Computed values

La3GdZr4O14 (R-3m) by r²SCAN -> ΔH_f -3.79 eV per atom
CuMnSe₄Zn₂ (I4̄2m, #121) by r²SCAN -> ΔH_f -0.68 eV per atom
IRhTe (C2/m, #12) by r²SCAN+rVV10 -> ΔH_f -0.42 eV per atom
Ti3Pd2In3 (P-62m) by r²SCAN -> ΔH_f -0.45 eV per atom
Al₂Sc (P6₃/mmc, #194) by r²SCAN -> ΔH_f -0.53 eV per atom; vs measured: Al2Sc (Fd-3m): formation enthalpy = -141.6 kJ/mol (reaction calorimetry)
As₄Hf₃Ni₂Pd₂ (Pm, #6) by r²SCAN -> ΔH_f -0.81 eV per atom
Bi₂S₃ (R3̄c, #167) by r²SCAN+rVV10 -> ΔH_f -0.39 eV per atom; vs measured: Bi2S3 (Pnma): formation enthalpy = -143.1 kJ/mol, or -0.2966 eV/atom (298 K, tabulated standard enthalpy of formation)
CuIrScTi (F4̄3m, #216) by r²SCAN -> ΔH_f -0.61 eV per atom
Cl₁₂KPu₄ (Im3̄, #204) by r²SCAN+rVV10 -> ΔH_f -2.40 eV per atom
Ca₂Cu₃Ga₅ (P4̄m2, #115) by r²SCAN -> ΔH_f -0.33 eV per atom
brown phase BaCuNd₂O₅ by r²SCAN+U -> ΔH_f -2.94 eV per atom
CoLaSi₂ (Cmcm, #63) by r²SCAN -> ΔH_f -0.68 eV per atom